First-principles data

Task: estimate the HSE06 result for the Se_Cl defect (site 1 of 2) in KNa2YCl6 (R3) (1 of 18 replaced).
Answer: unit cell dimension a 7.195 angstrom, unit-cell parameter c 19.62 angstrom, average distance from the impurity site to the 4 nearest atoms 3.068 angstrom and relative change in volume per atom 1.485 %

Q: What does r2SCAN give for the Co_Li defect in CsLiHgSe2 (I-4m2) (1 of 5 replaced)?
A: The unit cell dimension a is 4.473 angstrom, the unit-cell parameter c is 14.76 angstrom, the average distance from the impurity site to the 4 nearest atoms is 2.507 angstrom and the relative change in volume per atom is 2.467 %.

Task: estimate the PBEsol result for RbTe (Pbam).
Answer: unit cell dimension a 5.724 angstrom, lattice parameter b 10.91 angstrom and unit-cell parameter c 4.848 angstrom
As measured, it has a = 11.151, b = 5.854, c = 4.821 Å (Rietveld refinement of powder diffraction data, on the paper's own axes).

Task: estimate the PBEsol result for the Hf_Ag defect in AgAlS2 (P3m1) (1 of 9 replaced).
Answer: unit cell dimension a 3.500 angstrom, unit-cell parameter c 6.919 angstrom, average distance from the impurity site to the 4 nearest atoms 2.519 angstrom and relative change in volume per atom 2.652 %

Task: estimate the PBEsol result for MgMnSi (P4/nmm).
Answer: unit cell dimension a 3.785 angstrom, unit-cell parameter c 6.328 angstrom, mass density 3.932 g/cm3, ⟨dNN⟩ 2.499 angstrom and shortest interatomic distance d_min 2.363 angstrom

Task: estimate the r2SCAN result for the C_N defect (site 1 of 3) in YSc3In2N6 (C2) (1 of 18 replaced).
Answer: unit cell dimension a 5.684 angstrom, lattice parameter b 9.904 angstrom, unit-cell parameter c 5.626 angstrom, average distance from the impurity site to the 6 nearest atoms 2.339 angstrom and relative change in volume per atom 0.695 %

Task: estimate the PBEsol result for NpGe3 (P4/mmm).
Answer: unit cell dimension a 4.171 angstrom and unit-cell parameter c 4.115 angstrom

Q: What does PBEsol give for Hf4N3 (R3m)?
A: The unit cell dimension a is 3.165 angstrom and the unit-cell parameter c is 31.41 angstrom.

Task: estimate the r2SCAN result for MgBi2O6 (P4_2/mnm).
Answer: unit cell dimension a 4.843 angstrom and unit-cell parameter c 9.760 angstrom
Measurements on MgBi2O6 (P42/mnm) find a = 4.826, c = 9.719 Å (trirutile, X-ray diffraction).

Q: What does r2SCAN give for the P_C defect in Al2CS (P-4m2) (1 of 8 replaced)?
A: The unit cell dimension a is 3.489 angstrom, the unit-cell parameter c is 5.156 angstrom, the average distance from the impurity site to the 4 nearest atoms is 2.315 angstrom and the relative change in volume per atom is 3.502 %.

Task: estimate the HSE06 result for Bi3O5 (P-1).
Answer: unit cell dimension a 5.762 angstrom, lattice parameter b 6.694 angstrom and unit-cell parameter c 8.082 angstrom

Q: What does r2SCAN+D3(BJ) give for HfVBr6 (P-31m)?
A: The unit cell dimension a is 6.618 angstrom and the unit-cell parameter c is 6.356 angstrom.

Task: estimate the r2SCAN result for the Sb_S defect in Na2Al2SSe3 (C2) (1 of 6 replaced).
Answer: unit cell dimension a 11.49 angstrom, lattice parameter b 6.592 angstrom, unit-cell parameter c 6.534 angstrom, average distance from the impurity site to the 2 nearest atoms 2.626 angstrom and relative change in volume per atom 1.558 %

Task: estimate the PBEsol result for BaCu2Al (R-3m).
Answer: unit cell dimension a 4.276 angstrom, unit-cell parameter c 16.86 angstrom, mass density 5.440 g/cm3, ⟨dNN⟩ 2.646 angstrom and shortest interatomic distance d_min 2.488 angstrom

Q: What does PBEsol give for a (10-11)-oriented film of CoPt4 (slab thickness ca. 7 Å, Miller indices {733} referred to the underlying cubic lattice)?
A: The unit cell dimension a is 2.723 angstrom, the lattice parameter b is 22.32 angstrom, the ⟨dNN⟩ is 2.579 angstrom and the thickness d from the bottommost to the topmost atom is 6.558 angstrom.

Task: estimate the r2SCAN result for Mg2Zn2SeTe3 (Pm).
Answer: unit cell dimension a 7.525 angstrom, lattice parameter b 4.354 angstrom and unit-cell parameter c 7.609 angstrom